- WRu2Co (Pmm2): r2SCAN meta-GGA density of states within about 0.2 eV of the Fermi level 0.758 states/eV per atom
- Sr-Ag-Sn compound SrAg2Sn2 (No. 129): HSE06 hybrid DFT (remark: doubtful) density of states within about 0.2 eV of the Fermi level 0.455 states/eV per atom
- TiSn (I4/mmm): DFT (PBEsol) volume 21.1 Å³ per atom
- SrMoF6 (strontium molybdenum fluoride) (No. 225): PET-OMat-S (machine-learned potential) volume 21.6 Å³ per atom
- famatinite Cu3SbS4 (I-42m), +1.6% uniaxial strain along [110], other dimensions held: r2SCAN meta-GGA density of states within about 0.2 eV of the Fermi level 0.159 states/eV per atom, energy relative to the unstrained cell 1.674 meV/atom, uniaxial stress, positive in tension 1.891 GPa
- Au3Ge (gold germanide) (No. 221): r2SCAN meta-GGA (remark: without LO-TO splitting) highest zone-center phonon frequency 117 cm⁻¹
- W-Mo-Ni compound W3Mo3Ni2 (No. 99): EAM (force field) volume 15.8 Å³ per atom
- TmNiGe (thulium nickel germanide) (No. 194): SevenNet-l3i5 (machine-learned potential) formation energy -0.79 eV per atom
- BaAl2TiO6 (barium aluminum titanium oxide) (No. 14), at 2.5 GPa: HSE06 hybrid DFT calculated smallest direct gap 4.752 eV
- NbCrF6 (niobium chromium fluoride) (No. 123), on the lattice of NbMoF6: r2SCAN meta-GGA net magnetic moment 0.33 μB per atom
- C20H28S4 (No. 2): r²SCAN+D3(BJ) (remark: doubtful: the cell isn't fully relaxed) volume 9.3 Å³ per atom [measured: volume 9.83 Å³/atom (293 K, diffraction)]
- Ti-Pd-Cu compound Ti4PdCu (No. 123): vdW-DF3-opt1 calculated band gap 0.00 eV
- W2C (P-31m): DFT (PBEsol) refractive index at 589 nm 3.295, refractive index at 193 nm 2.174
- GaAlBe2Si2N6 (No. 1): DFT (PBEsol) volume 9.2 Å³ per atom
- Cd2AlO4 (I4/mmm): RPA@r²SCAN formation energy -1.67 eV per atom
- Pt-Pd-Fe compound Pt2PdFe9 (No. 123): r2SCAN meta-GGA density of states within about 0.4 eV of the Fermi level 0.862 states/eV per atom, spin polarisation near the Fermi level -69.33 %, largest spin moment on one atom 2.961 μB